Calculated properties

| compound | space group | system | method | remark | result | expt. |
|---|---|---|---|---|---|---|
| orthorhombic potassium aluminate | - | under biaxial strain of +1.6% in the (001) plane | DD-r2SCANH | - | calculated min. direct gap 8.050 eV | - |
| NiSi2 (nickel disilicide) | Pnnm | - | MACE-MPA-0 (machine-learned potential) | - | cell volume per atom 13.8 Å³ per atom | NiSi2 (Fm-3m): volume 13.17 Å³/atom (diffraction) |
| MnFeS2 | P-4m2 | - | TM | doubtful | net magnetization 0.25 μB/atom | - |
| Mg2Cd4Se5S | P1 | - | vdW-DF | - | harmonic mean of the directional hole effective masses 0.342 m0 | - |
| Sn3S4SeTe | P3m1 | - | r2SCAN-L | - | D(E) averaged from about 0.2 eV below to about 0.2 eV above E_F 0.174 states/eV per atom | - |
| Mo3Co4Ni5 | P4/mmm | - | r2SCAN meta-GGA | - | D(E) averaged from about 0.4 eV below to about 0.4 eV above E_F 1.271 states/eV per atom | - |
| Hg2GaAlCl4 | Cm | - | DFT (PBEsol) | - | lowest Γ-point phonon frequency excluding acoustic modes (imaginary reported as negative) 20.44 cm-1; orientationally averaged electronic relative permittivity ε_r,∞ 6.214; static refractive index n(0) averaged over directions 2.493 | - |
| In3B2As5 | Imm2 | - | r2SCAN meta-GGA | - | cell volume per atom 21.7 Å³ per atom | - |
| Ga4NAs2P | R3m | at 2.5 gigapascals | r2SCAN meta-GGA | - | cell length a 3.751 Å; c-axis length 36.83 Å; ρ 5.258 g/cm^3; average nearest-neighbor distance 2.227 Å; smallest first-neighbour distance of arsenic 2.353 Å; longest As bond length in the first coordination shell 2.421 Å | - |
| Be3HgS4 | P-43m | - | DFT (PBEsol) | - | harmonic mean of the directional hole effective masses 0.542 m0; modulus of rigidity (Hill average) 39.99 GPa; aggregate Young's modulus Y (VRH) 103.9 GPa; second-order elastic constant C11 126.3 GPa; second-order elastic constant C12 66.07 GPa | - |
| ilmenite-type zinc metasilicate | - | uniaxial strain ∥ [0001]: +1.2% | HSE06 hybrid DFT | - | average lateral strain -0.183 % | - |
| Ru2Ta2C3 | C2/m | - | r2SCAN meta-GGA | - | bulk modulus B 251 GPa | - |
| Zn2In2GaGe | P-1 | ordering with P-1 symmetry, 67% of pairs unlike | DFT (PBEsol) | - | cell volume per atom 19.5 Å³ per atom | - |
| C6H14P4O4Te2 | P-1 | - | rVV10 | - | harmonic mean of the directional hole effective masses 2.045 m0 | - |
| ScSiO | R-3m | - | mBJ | - | average electron effective mass 1.05 m0 | - |
| Ag2SbGaSe4 | Ama2 | - | r2SCAN meta-GGA | - | ΔE vs. I-4 order 21.23 meV atom⁻¹ | - |
| Ni3AgSn2Sb | Cm | - | DFT (PBEsol) | without LO-TO splitting | highest phonon wavenumber at q = 0 (without LO–TO splitting) 256 cm-1 | - |
| Hf2SnSSe5 | P3m1 | +1% biaxial strain in the (0001) plane | r2SCAN+rVV10 | - | harmonic mean of the directional hole effective masses 0.303 m0 | - |
| VPd3 | Pm-3m | +1.5% uniaxial strain along [001] | r2SCAN+SOC | doubtful: the cells may be in different spin or electronic states, so their differences needn't come from the stated change | net magnetization 0.35 μB/atom | - |
| CrCoPt2 | P4/mmm | +3% biaxial strain in the (001) plane | r2SCAN+SOC | - | calculated band gap 0.00 eV | - |
| BaSrCo4O8 | P-3 | +3% uniaxial strain along [0001] | DFT (PBEsol) | - | cell length a 5.211 Å; c-axis length 8.365 Å; ρ 4.969 g/cm^3; average nearest-neighbor distance 1.945 Å; smallest first-neighbour distance of strontium 2.517 Å; longest Sr bond length in the first coordination shell 2.517 Å | - |
| HfZr4Zn5 | P4/mmm | +1.6% uniaxial strain along [100] | r2SCAN meta-GGA | - | D(E) averaged from about 0.2 eV below to about 0.2 eV above E_F 0.255 states/eV per atom; energy relative to the unstrained structure 0.943 meV atom⁻¹; uniaxial normal stress (compression negative) 1.079 GPa | - |
| NiAgRu6 | P2/m | - | DFT (PBEsol) | - | lowest Γ-point phonon frequency excluding acoustic modes (imaginary reported as negative) 77.91 cm-1 | - |
| WVS2Te2 | P-6m2 | NM calculation | r2SCAN meta-GGA | doubtful: it includes the strain energy of another functional's geometry | ΔE with respect to the FM-initialized state 136.3 meV per V atom | - |